SnCd3Se2Te2 (No. 12); PET-OMAD-S (machine-learned potential) (remark: without LO-TO splitting); highest optical phonon frequency at Γ: 143 cm-1
MgZn2O3 (Imm2), +2.4% uniaxial strain along [001]; HSE06@PBE; calculated minimum direct band gap: 3.221 eV; vs experiment: MgZn2O3 (alloy, P63mc): band gap = 3.99 eV (film, optical transmission)
Ba3SnTi2O9 (No. 123); GGA-PBEsol; me*: 0.65 m_0
ZrTi3O8 (P-4m2), -2.4% biaxial strain in the (110) plane; HSE06; calculated bandgap: 3.48 eV